First-principles data

Measurements on SrO2 (I4/mmm) find a volume of 13.76 Å³/atom (diffraction). With r2SCAN, we obtain for strontium peroxide (SrO₂) (No. 139) a V/N of 14 Å^3/atom.